DFT results

## D019 MoCo3 (P63/mmc)
DFT (PBEsol) results
E_f: -0.10 eV atom⁻¹
observed: formation enthalpy -21.2 kJ/mol (298 K, solid-electrolyte emf data)

## BaTiAs2 (P63/mmc), +2.4% biaxial strain in the (0001) plane
HISS results
remark: without LO-TO splitting
ω_max(Γ): 271 cm-1

## K2MgH3F (Immm), P = 3 GPa
DFT (PBEsol) results
cell volume per atom: 14.1 Å³/atom

## HfTiMoCu (P4mm)
DFT (PBEsol) results
lowest zone-center optical phonon frequency (negative if imaginary): 108.3 cm-1